DFT-HSE06 gives H12Mg5Re2 (#166) a theoretical band gap of 2.80 eV.
In experiments on ZrO2 (P42/nmc), the density is 6.1 g/cm³ (tetragonal, theoretical density). DFT-r2SCAN gives ZrO2 (P42/nmc) a density of 6.04 g/cm³.
DFT-r2SCAN gives Ir2Pt2TiWZn2(111) (#115) a surface energy of 2.32 J/m2.
DFT-r2SCAN gives GeLi3MgP3 (#20) a volume of 18.1 Å³/atom.
DFT-r2SCAN predicts that BeNi2Si3 (#115) has a net moment of 0.00 μB/atom.
Measurements on LiNiO2 (R-3m) find a formation enthalpy of -1.537 eV/atom (powder, 298 K, high-temperature oxide melt drop solution calorimetry). r2SCAN+U gives LiNiO2 (#14) an energy of formation of -1.49 eV/atom.
DFT-r2SCAN gives MoOsB4 (Pmma) an energy of formation of -0.38 eV/atom.
DFT-r2SCAN predicts that BrO2Ta (#63) has a density of 6.18 g/cm³, an energy above competing phases of 22 meV/atom and a cohesive energy of 6.23 eV/atom.
Boltzmann equation in PET-MAD, on a structure that the potential relaxed and DFT didn't gives GeO6TeZn (#102) (temperature: 300, grain: 20) a mean lattice thermal conductivity at 300 K by the Boltzmann equation in a learned potential of 15.21 W/(m K), a lattice thermal conductivity in its best direction at 300 K by the Boltzmann equation in a learned potential of 16.45 W/(m K), a lattice thermal conductivity in its worst direction at 300 K by the Boltzmann equation in a learned potential of 14.58 W/(m K), a ratio of the best direction's lattice thermal conductivity to the worst's at 300 K by the Boltzmann equation in a learned potential of 1.13, a mean lattice thermal conductivity with one isotope of each element at 300 K by the Boltzmann equation in a learned potential of 15.61 W/(m K) and a mean width of the phonons, as a share of their frequency, at 300 K by the Boltzmann equation in a learned potential of 1.23 %.
DFT-r2SCAN predicts that Nb2O4Sr (#57) has a lattice thermal conductivity in its best direction at 300 K by the Boltzmann equation in r2SCAN of 28.88 W/(m K) and a share of the lattice thermal conductivity in r2SCAN at 300 K that is left in grains of 50 nm of 53 %.
HSEsol gives KCaBrCl4 (Pna21) a volume of 32.0 Å³/atom.
DFT-r2SCAN gives BiGa4Sb3(01-12) (#160) a surface energy of 0.57 J/m2.
r2SCAN+rVV10 predicts that NaS3TmZn (#160) has a shear modulus of 33 GPa and a Young's modulus of 84 GPa.
DFT-HSE06 predicts that Al7InN8 (#8) has a static permittivity of 8.5.
Experimentally, BaCO3 (witherite, Pnma) has a density of 4.3 g/cm³. DFT-HSE06 gives BaCO3 (#160) a theoretical least direct gap of 6.44 eV, a theoretical band gap with spin-orbit coupling of 6.29 eV, a density of 4.29 g/cm³ and an energy above competing phases of 23 meV/atom.
DFT-r2SCAN gives Ag2FeMn2 (#129) a volume of 15.1 Å³/atom.
r2SCAN with the gap of G0W0 from r2SCAN, with independent particles predicts that LiAgMgGeTe4 (I-4) (gap: G0W0, wavelength: 248, period: 100, width: 30, height: 150) has a film's refractive index n at 248 nm of 2.77 and a film's extinction coefficient k at 248 nm of 1.50.
r2SCAN's bands fitted to HSE06's (with spin-orbit coupling) predicts that SbScTe3 (#70) (temperature: 600, bands: hse06, carriers: holes, doping: 19) has a band gap of the bands used, in HSE06 with spin-orbit coupling of 0.80 eV.
DFT-PBEsol gives B3NZr3 (#63) a bulk modulus of 229 GPa.
DFT-r2SCAN predicts that Al2LiN4Nb(10-2) (#4) (remark: may be polar) has a surface energy of 1.86 J/m2.
DD-r2SCANH with spin-orbit coupling predicts that Ba6O8Zr (#225) has an excess of the least direct gap over the band gap by DD-r2SCANH of 0.00 eV.
Slack's formula on r2SCAN's elastic constants gives AsMgNTh (#129) a lattice thermal conductivity at 300 K by Slack's formula of 5.5 W/(m K).
In experiments on Al2CdS4 (tetragonal, I-4), the density is 3.062 g/cm³ (calculated from X-ray cell). DFT-r2SCAN predicts that Al2CdS4 (#7) has a density of 3.07 g/cm³, an energy above competing phases of -39 meV/atom and a cohesive energy of 4.03 eV/atom.
DFT-r2SCAN predicts that AgCs3I2MgSe2(001) (#119) has a surface energy of 0.25 J/m2.
DFT-r2SCAN gives the (101) surface of PdPt3S4 (P42/m) a surface energy of 1.14 J/m2.
DFT-r2SCAN predicts that MnZn3(21-30) (#194) has a work function of 4.41 eV.
DFT-r2SCAN gives AlF7Mg2 (#12) a shear modulus of 28 GPa and a Young's modulus of 73 GPa.
DFT-r2SCAN predicts that CuO4Ru2 (#227) has a shear modulus of 25 GPa and a Young's modulus of 72 GPa.
DFT-r2SCAN gives DyO6PbSrTa (#14) a density of 8.46 g/cm³.
DFT-HSE06 gives As2B3P (#119) a volume of 12.9 Å³/atom.
In the lab, InS (Pnnm) shows a formation enthalpy of -138.1 kJ/mol (298.15 K). DFT-HSE06 predicts that InS (#58) has an energy of formation of -0.62 eV/atom.
DFT-HSE06 gives NPS (#19) a theoretical least direct gap of 4.20 eV.